C12H6N2O2S2 (P21/c): calculated and measured properties

Volume. Measurements give 11.47 Å³/atom (171 K, diffraction). Calculations give 11.36 Å³/atom with PET-MAD-S 1.6+D3(BJ) (machine-learned potential), 11.23 Å³/atom with r²SCAN+D3(BJ), 11.25 Å³/atom with rVV10 and 11.1 Å³/atom with r²SCAN+rVV10.